Computed values

* CoVO4 (110) in Cmcm, d_slab = 13.5 Å: HISS (remark: doubtful) electron affinity 3.65 eV
* PdCu5Zn6 in Cmmm: PET-MAD-S 1.6 (machine-learned potential) formation energy -0.19 eV per atom
* 4H-Ag: r2SCAN meta-GGA volume 17.3 Å3/atom [measured: volume = 18.04 Å³/atom (diffraction)]
* La2Ni2Ga (100) in P4/mbm, d_slab = 7.2 Å: r2SCAN meta-GGA mean distance to the closest neighbouring atom 2.561 Å, distance between the top and bottom atomic planes of the slab 6.579 Å, shortest interatomic distance 2.496 Å
* In7GaTe2Se6 in P3m1, neutral indium monovacancy (V_In) (site 6 of 7), 48 atoms per supercell, pure elements as reference: r2SCAN+D3(BJ) E_form 2.82 eV
* MnTa2F12, neutral F vacancy (site 6 of 6) in a sheet, 30-atom cell: DFT (PBEsol) electron affinity 4.27 eV
* NbWB in Cmcm, (100) surface, 8.1 Å film: HSE06 hybrid DFT (remark: doubtful: it includes the strain energy of another functional's geometry) surface formation energy 4.41 J m⁻²
* 2H-AgAlO2, gold incorporated on the aluminum sublattice (Au_Al), substitution level 1/8: r2SCAN meta-GGA lattice parameter along the a axis 2.931 Å, cell parameter along the c axis 12.32 Å, average distance from the dopant site to its 6 nearest neighbors 2.130 Å, ΔV/V (per-atom volumes) 4.161 %
* Cu3AsS2Se2 in Fmm2, phosphorus incorporated on the arsenic sublattice (P_As), substitution level 1/4: r2SCAN meta-GGA DOS within ~0.4 eV of EF 0.241 states/eV per atom
* Cs4Pd2TeSe3 in Pm: r2SCAN meta-GGA (remark: doubtful) electron effective mass 1.30 m_0
* CrAu3 in I4/mmm, neutral chromium-on-gold antisite (Cr_Au) (site 2 of 3), simulation box of 32 atoms: DFT (PBEsol) DOS within ~0.4 eV of EF 0.387 states/eV per atom, degree of spin polarisation around EF 3.35 %, total magnetic moment per cell 4.329 Bohr magnetons, maximum local spin moment 3.698 Bohr magnetons
* Rh2Ga5 in C2/c, (001) surface, 10.7 Å film: HSE06 hybrid DFT (remark: doubtful: it includes the strain energy of another functional's geometry) surface formation energy 1.35 J m⁻²